DFT results

formula & space group & system & theory & volume per atom [Å^3/atom] & experimental value \\
\hline
distrontium copper trioxide (Sr$_2$CuO$_3$) & Immm & - & MACE-MPA-0 (machine-learned potential) & 14.9 & volume 14.54 Å³/atom (diffraction) \\
CuCo$_2$ & P$\bar{3}$m1 & (0001)-plane biaxial strain: -1.5% & PBEsol & 10.5 & - \\